Crystal  Symmetry  System  lab value  Theory  Remark  Volume per atom [Å³ per atom]
arsenopyrite (FeAsS)  -  -  volume = 14.62 Å³/atom (diffraction)  DFT (r2SCAN)  -  14.2
Ga0.5Fe0.5N  F-43m  random alloy  -  DFT (r2SCAN)  -  11.3
Sb1.533Bi0.467Te3  R-3m, rhombohedral  random alloy  -  r²SCAN+rVV10  -  33.3
Sm0.267Hf0.733N  Fm-3m, cubic  random alloy  -  DFT (r2SCAN)  -  12.6
Zn0.246Mg0.754O  Fm-3m, cubic  random alloy  -  DFT (r2SCAN)  -  9.4
Bi2Ge0.5Mn0.5Te4  R-3m, rhombohedral  random alloy  -  r²SCAN+rVV10  -  32.1
Cu2CdSn0.083Ge0.917Se4  I-42m  random alloy  -  DFT (r2SCAN)  -  23.2
RuB2  Pmmn, orthorhombic  -  volume = 8.97 Å³/atom (diffraction)  DFT (r2SCAN)  -  9.0
Ta0.5Mo1.5B  I4/mcm, tetragonal  random alloy  -  DFT (r2SCAN)  The cell didn't keep the structure that is given, since the atoms of one kind of site moved 0.20 Å together, so its values are those of a distorted form  12.5
Pt0.952Nb0.048Se2  P-3m1  random alloy  -  r²SCAN+rVV10  -  21.5
Fe2.25V0.75Se4  C2/m, monoclinic  random alloy  -  DFT (r2SCAN)  -  19.3
Ni2Co3O8  C2/m, monoclinic  -  -  DFT (r2SCAN)  -  9.2
Al1.25Y0.75O3  R-3c  random alloy  -  DFT (r2SCAN)  The cell didn't keep the structure that is given, since its atoms moved up to 1.3 Å from their sites, so its values are those of a distorted form  11.0
LaTi0.375V0.625O3  P21/c, monoclinic  random alloy  -  r²SCAN+U  -  12.3
CuIn0.5Al0.5S2  I-42d, tetragonal  random alloy  -  DFT (r2SCAN)  -  19.7
EuOI  P4/nmm, tetragonal  -  volume = 24.41 Å³/atom (diffraction)  r²SCAN+rVV10  -  24.5